ScGeS3 (space group P-31m, No. 162) / r2SCAN+rVV10 / calculated band gap 1.22 eV
TlSe-type thallium indium disulfide, temperature: 600, bands: hse06, carriers: holes, doping: 19 / derived from AMSET without the carriers' screening of phonons (r2SCAN's bands fitted to HSE06's, with spin-orbit coupling), and from the phonons' Boltzmann equation (r2SCAN+rVV10) / peak figure of merit with holes at 600 K for the lattice scaled from 300 K 0.28
chromium arsenide (space group P6_3/mmc, No. 194) / r2SCAN meta-GGA / formation energy -0.40 eV/atom
germanium selenide (space group Pmc2_1, No. 26) / optB86b-vdW / volume 23.8 Å³/atom; vs experiment: GeSe (Pnma): volume = 22.91 Å³/atom (diffraction)
WV3 (40-41) surface (space group R-3m, No. 166) / DFT (PBEsol) / surface energy 3.25 J/m2
ZrYB4 (11-24) surface (space group P6/mmm, No. 191) / r2SCAN meta-GGA / work function 3.35 eV
HgNbHf2B4 (space group P-6m2, No. 187), spin-orbit: if heavy / the Boltzmann equation for a metal (r2SCAN, scaled by Ziman's formula, with PBEsol's spin-orbit correction) / phonon-limited resistivity at 77 K by Ziman's formula in r2SCAN, with any correction for spin-orbit coupling 1.88 μΩ cm
Mn4Sr7O15 (space group P2_1/c, No. 14) / r2SCAN+U / formation energy -2.71 eV/atom
Y2Zr2N3 (space group C2/m) / r2SCAN meta-GGA / spread of the superconducting gap over the Fermi surface in r2SCAN, with any correction for spin-orbit coupling 177 % / London penetration depth without defects in r2SCAN, with any correction for spin-orbit coupling 85 nm / coherence length without defects in r2SCAN, with any correction for spin-orbit coupling 899 nm / product of λ and the phonons' mean square energy in r2SCAN, with any correction for spin-orbit coupling 503 meV² / logarithmic mean energy of the phonons that couple 29.1 meV
MgCu8Y3O16 (space group P1, No. 1) / HSE06 hybrid DFT / largest atomic moment 0.70 μB / magnetisation 0.04 T / lead of parallel spins over the best other order -2 meV per magnetic atom
PdSi12As6 (space group R-3, No. 148) / r2SCAN meta-GGA / shear modulus 30 GPa / Young's modulus 78 GPa
SnTi2SrO6 (space group R3m, No. 160) / r2SCAN meta-GGA / net magnetic moment 0.00 μB/atom
Ir4Ti3HfGeSb3 (space group P-42m, No. 111) / r2SCAN meta-GGA / formation energy -0.88 eV/atom
Zn2SnGeAs4 (space group I-4) / r2SCAN meta-GGA / volume 23.9 Å³/atom
Ta5Ti4O (space group Immm, No. 71) / r2SCAN meta-GGA / density 11.41 g/cm³ / energy above competing phases 77 meV/atom / cohesive energy 6.68 eV/atom / states at Fermi level 1.27 per eV per atom
delafossite CuAlO2 (space group R-3m), temperature: 300, mass of: Cu, mass: 10.8 / Boltzmann equation in r2SCAN, with Cu's mass set to 10.8 / share of the lattice thermal conductivity that is tunnelling between modes at 300 K by the Boltzmann equation in r2SCAN, with one element's mass changed 0.29 % / share of the heat-carrying phonons' scattering that is by four-phonon collisions at 300 K by the Boltzmann equation in r2SCAN, with one element's mass changed 10.6 % / free path beyond which half of the heat is carried at 300 K by the Boltzmann equation in r2SCAN, with one element's mass changed 91.2 nm / lattice thermal conductivity along a at 300 K by the Boltzmann equation in r2SCAN, with one element's mass changed 57.77 W/(m K) / lattice thermal conductivity along b at 300 K by the Boltzmann equation in r2SCAN, with one element's mass changed 57.77 W/(m K) / lattice thermal conductivity along c at 300 K by the Boltzmann equation in r2SCAN, with one element's mass changed 71.80 W/(m K)